crystal, symmetry, case, functional, remark, result, experimental value
Ru2CoPd, "P4/mmm, #123", on the lattice of Fe2CoPd, PW91, doubtful, magnetic moment per atom 0.42 μ_B/atom, -
rock-salt SrSe, "Fm-3m, #225", +1% biaxial strain in the (001) plane, WC, doubtful, electron band mass 0.38 mₑ, -
ordered GaTe0.25Se0.25S0.5, "P3m1, #156", -0.8% biaxial strain in the (0001) plane, PBE+D3(BJ), -, E_strain 1.240 meV/atom; half-trace of the in-plane stress tensor (compression negative) -0.924 GPa, -
TiMoB3, "Cmcm, #63", -, WC, -, D(E) averaged from about 0.2 eV below to about 0.2 eV above E_F 0.399 states/eV per atom, -
TiS3, "P21/m, #11", -0.75% biaxial strain in the (001) plane, PBE+D3(BJ), -, lattice parameter a 4.861 Å; b-axis length 3.350 Å; unit-cell edge length c 8.693 Å; mass per unit volume 3.406 g/cm3; average nearest-neighbor distance ⟨d_NN⟩ 2.246 Å; shortest Ti–neighbor distance in the first coordination shell 2.448 Å, "TiS3 (P21/m): a = 4.968, b = 3.401, c = 8.81 Å (295 K, powder X-ray diffraction, on the paper's own axes); unstrained TiS3 (P21/m): density 3.22 g/cm³ (pycnometry)"
ordered InAl0.5Ga0.5Se3, "P1, #1", -, PBEsol, -, formation enthalpy -0.57 eV per atom, -
CdV2N2O10, "Fdd2, #43", -, PBE+U, -, formation enthalpy -1.25 eV per atom, -
AgSe3, Im-3m, -, PET-OMat-S (machine-learned potential), -, Voigt–Reuss–Hill shear modulus 16.07 GPa; Young's modulus (Voigt–Reuss–Hill average) 44.87 GPa; single-crystal elastic constant C11 114.8 GPa; single-crystal elastic constant C12 50.60 GPa; single-crystal elastic constant C44 9.71 GPa; Poisson's ratio from the Hill-averaged bulk and shear moduli 0.396, -
ordered W0.75Mo0.25O3, "P4, #75", +2% uniaxial strain along [001], PBEsol, -, theoretical minimum direct band gap 0.727 eV, -
ordered W0.5Mo0.5Se2, "P-6m2, #187", -, GW (G0W0 from PBEsol), -, theoretical minimum direct band gap 1.763 eV, "W0.5Mo0.5Se2 (alloy, P63/mmc): smallest direct gap 1.6 eV (80 K, reflectance)"
CrMo7N8, P3m1, -, WC, -, D(E) averaged from about 0.4 eV below to about 0.4 eV above E_F 0.442 states/eV per atom, -
In2GaAlO6, P-6m2, -, PBEsol, -, electron band mass 0.23 mₑ, -
IrNiSi2, Pmn21, -, LDA, -, formation enthalpy -0.69 eV per atom, -
Al4N3P, "P-6m2, #187", -, GW (G0W0 from PBE), -, theoretical bandgap 2.08 eV, -
ordered In0.75Ga0.25Te, "I422, #97", +1.5% biaxial strain in the (001) plane, LDA, -, theoretical bandgap 0.00 eV, -
CrHfF6, Fm-3m, -, PBE, -, mass per unit volume 4.105 g/cm3; average nearest-neighbor distance ⟨d_NN⟩ 2.024 Å; lattice parameter a 8.230 Å; avg. NN distance at the Cr site (6 neighbors) 2.102 Å, -
Zr5Ge3, "P63/mcm, #193", -, SevenNet-0 (machine-learned potential), -, volume per atom 20.2 Å^3/atom, -
MnFe2Pt3Ni6, "Pmm2, #25", +3.6% biaxial strain in the (100) plane, LAK, -, D(E) averaged from about 0.4 eV below to about 0.4 eV above E_F 0.452 states/eV per atom; spin polarization near the Fermi level -39.10 %; largest local magnetic moment (spin contribution) 3.867 μB, -
lonsdaleite (C), "P63/mmc, #194", at 4 GPa, PBEsol, -, (V − V_0)/V_0 -0.869 %, -
InCl3, -, sheet, LDA, -, VBM depth below vacuum 8.36 eV, -
hexagonal InGaO3, "P63/mmc, #194", -, LDA, -, lattice parameter a 3.300 Å; unit-cell edge length c 11.95 Å; mass per unit volume 6.854 g/cm3; average nearest-neighbor distance ⟨d_NN⟩ 1.974 Å, "a = 3.31, c = 12.039 Å (diffraction)"
CdAuAlO4, "R3m, #160", -, SevenNet-l3i5 (machine-learned potential), -, formation enthalpy -1.19 eV per atom, -
LuCuAsI, P3m1, on the lattice of LuCuPI, PBEsol, -, average nearest-neighbor distance ⟨d_NN⟩ 2.459 Å; average distance from the As site to the atoms in its nearest-neighbour shell 2.273 Å, -
Cu3TeS3Cl, "R3m, #160", +4.5% shear strain between [1-100] and [11-20], mBJ, doubtful, reciprocal of the direction-averaged inverse hole effective mass 1.102 mₑ, -
CoV2Se4, "C2/m, #12", "+2% uniaxial strain along [100], other dimensions held", rev-vdW-DF2, -, theoretical bandgap 0.00 eV, -
ordered Sn0.5Ge0.5Te2, -, free-standing 2D crystal, PBEsol, -, D(E) averaged from about 0.2 eV below to about 0.2 eV above E_F 0.643 states/eV per atom, -
ordered Na0.75Li0.25I, "P-43m, #215", -, PBEsol, -, formation enthalpy -1.34 eV per atom, -
Ti2CoCu, P4/mmm, -, WC, -, magnetic moment per atom 0.11 μ_B/atom, -
MgAg6Cl8, "Fm-3m, #225", +0.8% biaxial strain in the (110) plane, PBEsol, -, theoretical bandgap 0.94 eV, -
Zn2HgS3, "P3m1, #156", -, PBEsol, -, formation enthalpy -0.59 eV per atom, -
CdZnSiTe4, C2, -, PBEsol, -, theoretical bandgap 1.41 eV, -
IrNiCu2, Cm, -, SevenNet-0 (machine-learned potential), without LO-TO splitting, highest-frequency Γ mode without LO–TO splitting 240 cm⁻¹, -